| Crystal | Space group | System | Theory | Remark | Result | measured |
|---|---|---|---|---|---|---|
| hexagonal niobium(II) sulfide | No. 187 | - | GW (G0W0@PBE) | - | calculated band-gap energy 0.00 eV | - |
| tetragonal MoTa2V | No. 123 | - | GGA-PBEsol | - | density of states N(E) averaged over approximately EF ± 0.2 eV 1.194 states/eV per atom; average band velocity magnitude at EF 4.688 10⁵ m/s; GH 50.18 GPa; modulus of elasticity (Hill average) 139.9 GPa; elastic tensor component C11 331.2 GPa; elastic tensor component C12 164.7 GPa | - |
| trigonal Se | P3121 | - | rev-vdW-DF2 | doubtful: two programs disagree under rev-vdW-DF2 | 300 K lattice thermal conductivity (LTC) transverse to the c axis 1.624 W/(m·K) | thermal conductivity = 1.3 W/(m K) (in the basal plane, 300 K, recommended value from a compilation of measurements) |
| monoclinic ZnBeI2Br2 | No. 5 | - | HISS+SOC | doubtful: it includes the strain energy of another functional's geometry | ΔE_mix vs. I222 BeZnI4 and I222 BeZnBr4 1.272 meV per atom | - |
| orthorhombic Al3Cu2PdZr2Sc | No. 38 | - | WC | - | cell volume per atom 16.7 A^3/atom | - |
| orthorhombic InScO3 | No. 33 | - | r²SCAN+D3(BJ)-ATM | - | heat of formation -2.83 eV per atom | - |
| NaLiZnSe2 | P3m1 | - | HSE | - | calculated minimum vertical band gap 2.244 eV | - |
| tetragonal SnPb3SeTe3 | No. 123 | (001)-plane biaxial strain: +3% | r²SCAN | without LO-TO splitting | highest optical phonon frequency at Γ 123 cm⁻¹ | - |
| tetragonal CuIr2Pt | No. 123 | - | HSEsol | - | elastic tensor component C44 179.2 GPa; polycrystalline Poisson's ratio ν (Hill average) 0.316; longitudinal wave speed cL in a polycrystal 4.850 km s⁻¹; shear sound speed (polycrystalline) 2.518 km s⁻¹; Debye temperature from elastic constants 352.7 K | - |
| orthorhombic ordered Mg0.5Zn0.5O | No. 65 | - | PBEsol+D3(BJ)+U | - | calculated minimum vertical band gap 2.404 eV | Mg0.5Zn0.5O (alloy, P63mc): band gap = 4.5 eV (film) |
| rhombohedral ordered Sn0.2Ge0.8Se0.8Te0.2 | No. 160 | - | rVV10 | without LO-TO splitting | highest optical phonon frequency at Γ 186 cm⁻¹ | - |
| tetragonal Au4Sc | No. 87 | ε_[110] = +1.6%, uniaxial | PET-OMat-S (machine-learned potential) | without LO-TO splitting | highest optical phonon frequency at Γ 208 cm⁻¹ | - |
| hexagonal In3PtRh2Mg3 | No. 189 | - | vdW-DF-C09 | - | density of states N(E) averaged over approximately EF ± 0.2 eV 0.473 states/eV per atom | - |
| hexagonal TaTe | No. 187 | - | GGA-PBEsol | - | cell volume per atom 20.9 A^3/atom | - |
| monoclinic Cu2SiSTeSe | No. 4 | - | GGA-PBEsol | - | heat of formation -0.23 eV per atom | - |
| rhombohedral IrLa2Ca | No. 160 | - | optB88-vdW | - | density of states N(E) averaged over approximately EF ± 0.2 eV 1.104 states/eV per atom; average band velocity magnitude at EF 2.864 10⁵ m/s | - |